DFT results

[PET-MAD-S 1.6 (machine-learned potential)] BiIn2GaO6 in R3: K0 = 151 GPa
[GGA-PBEsol] platinum vanadium silicide PtVSi in P6_3/mmc: lattice parameter along the a axis = 4.203 Å, cell length c = 5.293 Å, density = 11.24 g/cm³, average nearest-neighbor distance ⟨dNN⟩ = 2.500 Å, shortest Si nearest-neighbour distance = 2.427 Å, longest Si bond length in the first coordination shell = 2.764 Å
[PBE+D3(BJ)] SbB7N8 in P-6m2: density of states within about 0.4 eV of the Fermi energy = 0.114 states/eV per atom
[r²SCAN] sodium lanthanum hafnium oxide NaLaHf2O6 in I-42m, +1% biaxial strain in the (110) plane: me* = 1.34 m_e
[rigid-ion Morse (force field)] TiO2 in P3221: shear modulus (VRH average) = 17.83 GPa, Young's modulus E in the Hill approximation = 49.98 GPa, C11 = 114.3 GPa, C12 = 59.22 GPa, C13 = 74.90 GPa, C33 = 114.3 GPa [lab value: TiO2 (phase not stated): shear modulus 115 GPa, Young's modulus 290 GPa (ceramic)]
[HSEsol] Mg2Si in Fm-3m: calculated band gap = 0.52 eV [lab value: band gap 0.77 eV (cubic)]
[LDA] lithium iron nickel oxide Li2FeNi3O8 in R-3m: enthalpy of formation = -1.57 eV/atom
[PET-OMat-S (machine-learned potential)] zirconium niobium nitride ZrNbN2 in P4/mmm, -3% biaxial strain in the (001) plane: average volume per atom = 11.0 Å³/atom
[PET-OMat-S (machine-learned potential)] thallium manganese cobalt bromide Tl2MnCoBr6 in P-3m1, +1.5% biaxial strain in the (0001) plane: ΔE vs. the undeformed cell = 1.220 meV atom⁻¹, mean in-plane normal stress in the tension-positive convention = 0.400 GPa
[GGA-PBEsol] niobium selenide Nb2Se5 in I4/mmm: density of states within about 0.2 eV of the Fermi energy = 0.533 states/eV per atom
[r²SCAN] barium scandium tantalum oxide Ba2ScTaO6 in Pmm2 (remark: doubtful): reciprocal of the direction-averaged inverse hole effective mass = 1.712 m_e
[r2SCAN+rVV10] boron nitride (BN) in P-6m2, +1.5% biaxial strain in the (0001) plane: lattice parameter along the a axis = 2.540 Å, cell length c = 6.456 Å, density = 2.286 g/cm³, average nearest-neighbor distance ⟨dNN⟩ = 1.466 Å, shortest N nearest-neighbour distance = 1.466 Å, longest N bond length in the first coordination shell = 1.466 Å [lab value: unstrained BN (cubic, F-43m): density 3.48 g/cm³ (theoretical full density); unstrained BN (α-BN, graphite type, P-6m2): a = 2.504, c = 6.674 Å]
[LDA] IrPtGeSi in Pmn21: density of states within about 0.2 eV of the Fermi energy = 0.147 states/eV per atom
[LAK] ruthenium cobalt silicide RuCoSi4 in R-3m, at 20 GPa (remark: doubtful: the average over energy may be far from the value at the Fermi level itself, and can even change the other way): density of states within about 0.2 eV of the Fermi energy = 0.260 states/eV per atom
[MACE-MPA-0 (machine-learned potential)] Co7GeSi in P3m1 (remark: without LO-TO splitting): top zone-centre optical mode = 297 cm⁻¹
[PET-OMat-S (machine-learned potential)] A15 Mo3Ga, +1.5% uniaxial strain along [001], other dimensions held: ΔE vs. the undeformed cell = 3.953 meV atom⁻¹, uniaxial stress (tension positive) = 5.331 GPa
[GGA-PBEsol] magnesium cobalt germanide MgCo6Ge6 in P6/mmm, +3% biaxial strain in the (0001) plane: out-of-plane strain ε⊥ for the (0001) orientation = -1.220 %
[GGA-PBEsol] Ir2Ni2SiGe3 in Pm: enthalpy of formation = -0.45 eV/atom
[GGA-PBEsol] TaNbCN in P6_3mc, +1.6% biaxial strain in the (0001) plane: density of states within about 0.2 eV of the Fermi energy = 0.303 states/eV per atom, ΔE vs. the undeformed cell = 9.749 meV atom⁻¹, mean in-plane normal stress in the tension-positive convention = 8.870 GPa
[GFN1-xTB (tight binding)] Al3PAs2 in Imm2: Debye characteristic temperature from elastic data = 367.1 K
[GFN1-xTB (tight binding)] zirconium disulfide (ZrS2) in Fm-3m: density of states within about 0.2 eV of the Fermi energy = 0.646 states/eV per atom, average electron speed at the Fermi level = 1.246 10⁵ m/s, shear modulus (VRH average) = 29.05 GPa, Young's modulus E in the Hill approximation = 77.74 GPa, C11 = 149.1 GPa, C12 = 45.38 GPa
[PET-OMat-S (machine-learned potential)] Co2Pt2SiGe in P-6m2: enthalpy of formation = -0.26 eV/atom
[GGA-PBE] low quartz (silica) (remark: doubtful): reciprocal of the direction-averaged inverse hole effective mass = 3.331 m_e
[LDA] gallium aluminum nitride Ga2AlN3 in I-4m2: calculated smallest valence-to-conduction band gap at the same k-point = 2.582 eV [lab value: Ga2AlN3 (alloy, P63mc): band gap 4.09 eV (film, photoluminescence peak)]
[LDA] MnO2 in P42nm, at 8 GPa: net magnetization = 0.00 μB per atom
[GGA-PBE] zincite (zinc oxide), +1.8% shear strain between [0001] and [11-20]: frequency of the lowest Γ-point optical mode (negative values denote imaginary frequencies) = 91.72 cm⁻¹
[optB88-vdW] AlBN2 in Amm2, at 2 GPa: calculated smallest valence-to-conduction band gap at the same k-point = 3.407 eV
[SevenNet-0 (machine-learned potential)] Na2TeO in P31m (remark: doubtful: it relaxed to a cell whose proportions differ from the given one's by over 8%; without LO-TO splitting): top zone-centre optical mode = 464 cm⁻¹
[HSE] bismuth triiodide (BiI3), sheet: calculated smallest valence-to-conduction band gap at the same k-point = 3.443 eV
[GFN1-xTB (tight binding)] Ga5P2As2Sb in Cm: average volume per atom = 24.2 Å³/atom
[r²SCAN] Ta2Nb4C3 in C2/m, C2/m order with 39% unlike pairs: enthalpy of formation = -0.66 eV/atom
[GFN1-xTB (tight binding)] SiGe in Pmma: frequency of the lowest Γ-point optical mode (negative values denote imaginary frequencies) = 82.16 cm⁻¹